First-principles data

| Formula | Symmetry | System | Functional | Average volume per atom [Å3/atom] | lab value |
|---|---|---|---|---|---|
| rhombohedral NiCoO2 | R-3m, rhombohedral | (11-20) biaxial strain, ε = -1.2% | DFT-PBE | 9.2 | - |
| tetragonal Hg3CdSeTe3 | P4/mmm, tetragonal | - | DFT-PBEsol | 26.1 | - |
| trigonal Zn2STe | P3m1, trigonal | - | DFT-PBEsol | 23.4 | - |
| In8SeS4Te3 | Cmm2 | - | DFT-PBEsol | 27.1 | - |
| rhombohedral Cs2FI | R-3m, rhombohedral | - | PET-MAD-S 1.6 (machine-learned potential) | 39.4 | - |
| trigonal Ga3InP3As | P3m1, trigonal | - | DFT-PBEsol | 22.0 | - |
| orthorhombic Pb2SbNbO6 | Pmm2, orthorhombic | - | DFT-PBE | 17.4 | - |
| trigonal Ti2NbS6 | P-3m1, trigonal | at 3 GPa | r2SCAN+rVV10 | 18.1 | - |
| RhCo | R-3m | - | DFT-PBE | 12.9 | - |
| WVO4 | P2/m | +0.75% uniaxial strain along [001] | DFT-PBE | 10.8 | - |
| hexagonal scandium arsenide | P6_3/mmc, hexagonal | hexagonal wurtzite as starting point | DFT-PBEsol | 24.4 | ScAs (Fm-3m): volume 20.39 Å³/atom (diffraction) |
| tetragonal Cu2LiNaSe2 | P4mm, tetragonal | uniaxial [001] strain of -3% | MACE-MPA-0 (machine-learned potential) | 18.1 | - |
| ZrTiN2 | P4/mmm | - | MACE-MPA-0 (machine-learned potential) | 11.1 | - |
| tetragonal TiSnCa2O6 | P4/mmm, tetragonal | - | SevenNet-0 (machine-learned potential) | 12.6 | - |
| tetragonal GaTlSeTe | P4_2/mcm, tetragonal | - | MACE-MPA-0 (machine-learned potential) | 30.6 | - |
| orthorhombic ZnCd2MgS4 | Pmmm, orthorhombic | at 3 GPa | DFT-PBE | 18.5 | - |